Calculated properties

Mg3Zn3S2Se4 [P3m1], at 4 GPa
functional: HSE
average volume per atom: 22 Å^3/atom

ordered Sn₀.₅Si₂.₅N₄ [Pm], [010]–[001] shear strain: +6.75%
functional: GGA-PBEsol
threshold energy for strong absorption (10 per micrometer): 4.229 eV
reflectance at 589 nm: 15.07 %
589 nm refractive index: 2.269
extinction coefficient k at 589 nm: 0.000
193 nm refractive index: 2.729
extinction coefficient k at 193 nm: 0.781

VNi₂AgS₄ [P4̄2m], +2% biaxial strain in (001), no Poisson relaxation
functional: v2-sregTM
degree of spin polarisation around EF: -83.45 %
maximum local spin moment: 0.655 Bohr magnetons

C5H6IN3O2 [P212121], at 1 GPa
functional: HSE06+D3(BJ)
average volume per atom: 11 Å^3/atom
observed: C5H6IN3O2 (P212121) at ambient pressure: volume 12.28 Å³/atom (173 K, diffraction)

NiSr₂I [P2₁/m]
functional: PBEsol+DMFT
long-time d-shell moment in the paramagnet (maximum over sites): 0.000 Bohr magnetons
maximum short-time (τ = 0) d-shell moment: 0.448 Bohr magnetons
quasi-particle mass in units of the bare band mass: 1.001

Cs2RhCl5 [P4/mmm]
functional: HSE
maximum local spin moment: 0.001 Bohr magnetons

InBi₂S₄I [C2/m]
functional: BLYP
electron effective mass m*: 0.37 m_e

Pb7S3Se3Te [R3m], -1% biaxial strain in the (0001) plane
functional: r²SCAN
average volume per atom: 29 Å^3/atom

C₃H₉In [P4₂/n], at p = 1.5 GPa
functional: HSE06+D3(BJ)
remark: doubtful
hole effective mass (harmonic mean over directions): 4.532 m_e

AlAuSiSe₄ [I4̄]
functional: r²SCAN
average volume per atom: 24 Å^3/atom

Ni₄AlCo₃ [P2/m], with the lattice vectors of Co₃CuNi₄
functional: GGA-PBEsol
D(E) averaged from about 0.2 eV below to about 0.2 eV above EF: 1.181 states/eV per atom
degree of spin polarisation around EF: -66.54 %
maximum local spin moment: 1.437 Bohr magnetons

ordered Al₀.₅In₀.₅S [R3m]
functional: PET-OMAD-S (machine-learned potential)
average volume per atom: 20 Å^3/atom

Pt₂Mg₄YSr [Amm2]
functional: HSE
frequency of the lowest Γ-point optical mode (negative values denote imaginary frequencies): 55.74 cm^-1

AgRh₇ [Fm3̄m]
functional: GFN1-xTB (tight binding)
longitudinal wave speed cL in a polycrystal: 4.586 km s⁻¹
transverse elastic wave velocity in the polycrystal: 2.020 km s⁻¹
ΘD (elastic): 276.5 K

HgAu₂GeTe₂S₂ [C2], with the lattice vectors of Ag₂HgGeTe₂S₂
functional: GGA-PBEsol
mean nearest-neighbor separation: 2.485 Å
average Au-site bond length (4 nearest neighbors): 2.715 Å

TiZnMgO₄ [Cm]
functional: GGA-PBEsol
formation energy: -2.5 eV per atom

α-KrF₂, at p = 2 GPa
functional: PET-MAD-S 1.6+D3(BJ) (machine-learned potential)
average volume per atom: 17 Å^3/atom

ordered Ga₀.₂Al₀.₈P₀.₈As₀.₂ [I4̄]
functional: GGA-PBEsol
transverse elastic wave velocity in the polycrystal: 3.902 km s⁻¹
ΘD (elastic): 469.6 K

Mo₅Hf [Cmmm]
functional: WC
calculated energy gap: 0.0 eV

ZnCa₂Ge [Fm3̄m]
functional: AM05
longitudinal wave speed cL in a polycrystal: 4.715 km s⁻¹
transverse elastic wave velocity in the polycrystal: 2.914 km s⁻¹
ΘD (elastic): 335.5 K

C₄H₅N₃O₂ [P1], at p = 4.5 GPa
functional: rVV10
calculated energy gap: 1.6 eV

α-O [C2/m]
functional: HSE06+D3
average volume per atom: 19 Å^3/atom

PbCd₂S₃ [P3̄m1]
functional: GGA-PBEsol
hole effective mass (harmonic mean over directions): 0.468 m_e

NbCuO₃ [C2/m], +4.5% strain along the [100] axis, no transverse cell relaxation
functional: DD-r2SCANH
calculated smallest direct gap: 2.568 eV
observed: unstrained NbCuO3 (C2/m): smallest direct gap 2.09 eV (powder, diffuse reflectance)